compound	space group	system	theory	remark	result	lab value
Ca5Ag	P4/mmm	-	r²SCAN	-	DOS near E$_{F}$ (about ±0.4 eV) 0.960 states/eV per atom	-
ordered Pt$_{3}$Si$_{0.5}$Ge$_{1.5}$	C2/m	-	HISS	-	DOS near E$_{F}$ (about ±0.4 eV) 0.268 states/eV per atom; ΔH$_{mix}$ relative to Pt$_{3}$Ge$_{2}$ (Cmcm) and Pt$_{3}$Si$_{2}$ (Cmcm) 5.322 meV per atom	-
Nb6InBi	Pm-3	-	LDA (VWN)	-	DOS near E$_{F}$ (about ±0.4 eV) 1.179 states/eV per atom	-
WCoPtNi	P$\bar{1}$	-	HSE06	-	DOS near E$_{F}$ (about ±0.4 eV) 0.744 states/eV per atom	-
Sc$_{6}$CoNi$_{3}$Zn$_{2}$	I4mm	-0.8% biaxial strain in the (001) plane	HSE06	-	DOS near E$_{F}$ (about ±0.4 eV) 0.487 states/eV per atom; strain energy E$_{s}$ 1.427 meV per atom; mean in-plane normal stress in the tension-positive convention -1.624 GPa	-
MgY2ScN	P4/mmm	-	HSE12s	-	DOS near E$_{F}$ (about ±0.4 eV) 0.486 states/eV per atom	-
ordered WTiS$_{3.5}$Se$_{0.5}$	P3m1	-1.5% biaxial strain in the (0001) plane	OFR2	-	DOS near E$_{F}$ (about ±0.4 eV) 0.251 states/eV per atom	-
Pt4CuAgGa2	Cmmm	-	PBEsol	-	DOS near E$_{F}$ (about ±0.4 eV) 0.258 states/eV per atom; modulus of rigidity (Hill average) 51.16 GPa; Hill-averaged Young's modulus 142.0 GPa; highest zone-center phonon frequency of the computed cell 224.2 cm⁻¹; ν$_{H}$ 0.388; longitudinal sound velocity v$_{l}$ (polycrystalline) 4.216 km/s	-
spinel MgV2O4	Fd-3m	+1.6% uniaxial strain along [001], other dimensions held	r²SCAN	not the ground state	DOS near E$_{F}$ (about ±0.4 eV) 0.512 states/eV per atom; spin polarization near the Fermi level 99.74 %; largest local spin magnetic moment μ$_{spin}$ 1.655 Bohr magnetons; strain energy E$_{s}$ 1.803 meV per atom; uniaxial stress (tension positive) 3.353 GPa	MgV2O4 (Fd-3m): ordered moment = 0.47 μB (for V, the component along c, at a low temperature, by neutron diffraction, on a single crystal)
TiVMoSnS$_{8}$	P2/m	-	LDA	-	DOS near E$_{F}$ (about ±0.4 eV) 0.592 states/eV per atom; spin polarization near the Fermi level 26.49 %; largest local spin magnetic moment μ$_{spin}$ 0.961 Bohr magnetons	-
B$_{2}$NAs	Pmn2$_{1}$	-	optPBE-vdW	-	DOS near E$_{F}$ (about ±0.4 eV) 0.056 states/eV per atom	-
Co$_{2}$HfGe$_{2}$	I4/mmm	-	PBEsol	-	DOS near E$_{F}$ (about ±0.4 eV) 0.676 states/eV per atom; highest zone-center phonon frequency of the computed cell 357.4 cm⁻¹	-